Ca2Cu4GeSi3 (P-4m2, #115) by HSE → calculated band-gap energy 0.0 eV
K5AgCl6 (C2/m) by r2SCAN+rVV10 → calculated band-gap energy 3.9 eV
Ca2NiZn intermetallic (P21/m, #11) by r²SCAN → calculated band-gap energy 0.0 eV
Fe2RuPt8 (C2/m) by r²SCAN → calculated band-gap energy 0.0 eV
SrZrN2 (R-3m) by HSE → calculated band-gap energy 1.2 eV
Cs3Tl3GeBr8 (R-3m) by r2SCAN+rVV10 → calculated band-gap energy 3.2 eV
SrSn5Te6 (strontium tin telluride) (C2/m, #12) by HSE → calculated band-gap energy 0.7 eV
Rb2LiScF6 (rubidium lithium scandium fluoride) (Fm-3m, #225) by r²SCAN → calculated band-gap energy 7.6 eV
Cu4TeSeS2 (I-4, #82) by HSE → calculated band-gap energy 0.0 eV
HgP2H4 (Cc, #9) by r²SCAN → calculated band-gap energy 2.8 eV
Pd2OF2 (P1, #1) by HSE → calculated band-gap energy 1.3 eV
Ti3Ru5P4 (titanium ruthenium phosphide) (Pm, #6) by HSE → calculated band-gap energy 0.0 eV
V4NiGaC2 (vanadium nickel gallium carbide) (P-6m2, #187) by r²SCAN → calculated band-gap energy 0.0 eV
tetragonal PdO by HSE → calculated band-gap energy 0.9 eV [experiment: band gap 1.0 eV]
YSe2 (yttrium selenide) (P4/nmm, #129) by HSE → calculated band-gap energy 0.0 eV
MnRh5Se8 (manganese rhodium selenide) (F-43m, #216) by HSE → calculated band-gap energy 0.6 eV
HgIn2Te2Se2 (P1, #1) by HSE → calculated band-gap energy 1.2 eV
Hf5Sn4 intermetallic (P63/mcm, #193) by r²SCAN → calculated band-gap energy 0.0 eV
Ca3WO6 (calcium tungsten oxide) (R-3, #148) by HSE → calculated band-gap energy 4.9 eV [experiment: Ca3WO6 (P21/c): band gap 3.6 eV (powder, diffuse reflectance)]
Tl2Ce2USe6 (C2/m) by HSE → calculated band-gap energy 2.1 eV
K2TlUBr8 (potassium thallium uranium bromide) (P2/m, #10) by HSE → calculated band-gap energy 0.9 eV
Sb(N3)3 (P-1, #2) by HSE → calculated band-gap energy 3.3 eV
YAu6Sn intermetallic (C2/m, #12) by r²SCAN → calculated band-gap energy 0.0 eV
CeCu2NpO2Se2 (P4mm, #99) by r²SCAN → calculated band-gap energy 0.4 eV
YPTe (Pnma, #62) by HSE → calculated band-gap energy 0.2 eV
C12H15N5O8 (P-1, #2) by r2SCAN+rVV10 → calculated band-gap energy 3.0 eV
Na3ReCl7 (sodium rhenium chloride) (Cm, #8) by HSE → calculated band-gap energy 3.2 eV
ScPdGe (P-6m2) by r²SCAN → calculated band-gap energy 0.0 eV [experiment: ScPdGe (P-62m): band gap 0 eV (a metal, no gap)]
SrO2 (C2/c) by HSE → calculated band-gap energy 5.1 eV
CoPtO2 delafossite by HSE → calculated band-gap energy 0.0 eV [experiment: band gap 0 eV (delafossite 3R, metallic, no gap)]
C15H10Cl2N2O2 (P-1, #2) by r2SCAN+rVV10 → calculated band-gap energy 2.1 eV
LaCeSbO2 (I4mm, #107) by HSE → calculated band-gap energy 0.0 eV